DFT results

Compound & Space group & Case & Theory & Remark & Result & measured \\
\hline
geikielite (MgTiO3) & R-3 & - & GLLB-SC & - & theoretical band gap 5.90 eV & band gap 3.7 eV (298 K) \\
monoclinic AlGaAs$_2$ & Cm, #8 & neutral antisite aluminum on the gallium sublattice (site 1 of 2), relative to the pure elements, supercell of 32 atoms & PBE & doubtful: it includes the strain energy of another functional's geometry & defect formation energy -0.31 eV & - \\
monoclinic Ga$_2$InAlO$_6$ & Cm, #8 & - & HSE06@PBE & - & theoretical band gap 3.27 eV & - \\
hexagonal InTi$_2$C & P6$_3$/mmc, #194 & silver substitutional on indium, doped with 25% silver & WC & - & density of states within about 0.4 eV of the Fermi level 0.504 states/eV per atom & - \\
Y2ScAlO6 & P-6m2 & (11-20) surface, 7.0 Å film & HSE03 & - & ionization energy 5.95 eV & - \\
rhombohedral InGaZnO$_4$ (IGZO) & R3m, #160 & (11-20)-oriented surface, t$_{film}$ = 5.0 Å & PBE+D3 & doubtful: it includes the strain energy of another functional's geometry & surface energy 1.43 J/m2 & - \\
GeSb2S4 & R3m & neutral Ge-on-Sb antisite (site 1 of 2), 28-atom cell, from the pure elements & SevenNet-l3i5 (machine-learned potential) & doubtful: it includes the strain energy of another functional's geometry & defect formation energy -0.13 eV & - \\
trigonal GeSSe & P-3m1, #164 & neutral sulfur vacancy, relative to the pure elements, supercell of 54 atoms & r2SCAN & doubtful: it includes the strain energy of another functional's geometry & defect formation energy 1.25 eV & - \\
Pd & Fm-3m & (110) surface, 16.4 Å film & PBEsol & - & theoretical band gap 0.00 eV & bulk Pd (Fm-3m): band gap 0 eV (a metal, no gap) \\
cubic Te$_3$Se$_5$ & Pm-3m, #221 & - & PBE+D3 & - & volume 26.1 Å³/atom & - \\
monoclinic Sb$_4$S$_3$Te$_3$ & Cm, #8 & nanosheet, 2-layer slab & PBE+D3(BJ) & - & ionization energy 4.90 eV & - \\
orthorhombic FePCl & Pmn2$_1$, #31 & neutral antisite phosphorus on the chlorine sublattice, relative to the pure elements, supercell of 24 atoms & PBE & - & defect formation energy 0.58 eV & - \\
Ge4Si3C & Cm & - & PBEsol & - & density of states within about 0.2 eV of the Fermi level 0.136 states/eV per atom & - \\
orthorhombic SnCs$_2$Br$_2$I$_4$ & Imm2, #44 & - & PBE & - & volume 46.0 Å³/atom & - \\
eta-Hf$_3$N$_2$ (11-20) surface & - & t$_{film}$ = 11.2 Å & r2SCAN & - & theoretical band gap 0.00 eV & - \\
trigonal CoCl$_2$ (cobalt dichloride) & P-3m1, #164 & nanosheet, 3-layer slab & TPSS & - & largest spin moment on one atom 2.544 μB & - \\
tetragonal gadolinium dicarbide (110) surface & - & t$_{film}$ = 7.8 Å & PBEsol & not the ground state & density of states within about 0.2 eV of the Fermi level 0.362 states/eV per atom; spin polarisation near the Fermi level -24.35 %; largest spin moment on one atom 6.758 μB & - \\
RuCuAl4 & I422 & Ga substituting for Al, 1 in 16 & optB88-vdW & - & density of states within about 0.4 eV of the Fermi level 0.489 states/eV per atom & - \\
NaCl-type lithium bromide (001) surface & - & t$_{film}$ = 8.3 Å & PBEsol & - & theoretical band gap 4.88 eV & bulk LiBr (rock salt, Fm-3m): band gap 7.6 eV (mostly low-temperature values) \\
rhombohedral GeSb$_2$Te$_4$ (GST124) & R-3m, #166 & neutral antisite germanium on the tellurium sublattice (next to 3 Sb and 3 Te), 28-atom supercell & LDA & - & density of states within about 0.4 eV of the Fermi level 0.418 states/eV per atom & - \\
monoclinic Sn$_2$Ge$_3$S$_2$Te$_3$ (010) surface & Cm, #8 & t$_{film}$ = 8.3 Å & PBEsol & - & theoretical band gap 0.71 eV & - \\
ilmenite NaBiO3 & R-3 & Mg substituting for Na, 1 in 6 & PBE & - & theoretical widest gap near the Fermi level 0.693 eV; theoretical gap between filled and empty levels 0.000 eV & undoped NaBiO3 (R-3): band gap 2.6 eV \\
t-tellurium (10-11) surface & - & t$_{film}$ = 11.6 Å & PBE & doubtful: it includes the strain energy of another functional's geometry & surface energy 0.24 J/m2 & - \\
TiTaRu2 & Fm-3m & (110) surface, 4.4 Å film & PBE & - & mean distance to the nearest neighbour 2.561 Å; distance between the film's outermost nuclei 2.180 Å; shortest distance between two atoms 2.559 Å & - \\
rhombohedral GaInS$_2$ & R3m, #160 & nanosheet, 4-layer slab & LDA & - & cleavage energy 0.19 J/m2 & - \\
B1 lithium fluoride & - & sulfur substitutional on fluorine, 1 of 27 replaced & WC & doubtful: it includes the strain energy of another functional's geometry & substitution energy 7.45 eV & - \\
tetragonal YTaO$_4$ (yttrium tantalate) & I-4m2, #119 & (100)-oriented surface, t$_{film}$ = 4.0 Å & HSE06@PBE & - & theoretical smallest direct gap 6.416 eV & bulk YTaO4 (C2/c): optical gap 5.0 eV (single crystal, absorption edge from Tauc plots of polarized transmittance) \\
alpha-beryllium sulphate & - & neutral beryllium vacancy, relative to the pure elements, supercell of 30 atoms & PBE & - & defect formation energy 9.06 eV & - \\
monoclinic Pb$_3$Se$_2$Te (010) surface & P2$_1$/m, #11 & t$_{film}$ = 4.4 Å & SevenNet-0 (machine-learned potential) & - & surface energy 0.15 J/m2 & - \\
tetragonal SnSiGe$_2$ & I-42d, #122 & - & PBE+D3 & - & theoretical band gap 0.40 eV & - \\
cotunnite-type SrH2 & Pnma & (001) surface, 14.4 Å film & RPBE & - & theoretical smallest direct gap 3.051 eV & - \\
trigonal ZrHfN$_2$ & P-3m1, #164 & neutral nitrogen vacancy (next to 6 Zr), relative to the pure elements, supercell of 32 atoms & PBE & doubtful: it includes the strain energy of another functional's geometry & defect formation energy 3.43 eV & - \\